First-principles data

Crystal  Space group  Case  expt.  Functional  Result
CdZnTe2  Pmm2  +1% biaxial strain in the (001) plane  -  hybrid DFT (HSE06)  theoretical min. direct gap 1.723 eV; strain energy 1.019 meV atom⁻¹; average in-plane stress (tensile positive) 0.506 GPa
Cu2ZnGeS2Se2  Fmm2  -  Cu2ZnGeS2Se2 (alloy, I-4): band gap = 1.69 eV (film, external quantum efficiency edge)  DFT (r2SCAN)  theoretical min. direct gap 0.400 eV
FrRb2I2Br  Cm  -  -  r²SCAN0  theoretical min. direct gap 5.608 eV
InGaAl2Sb4  P-4m2  -  -  r²SCANh  theoretical min. direct gap 1.321 eV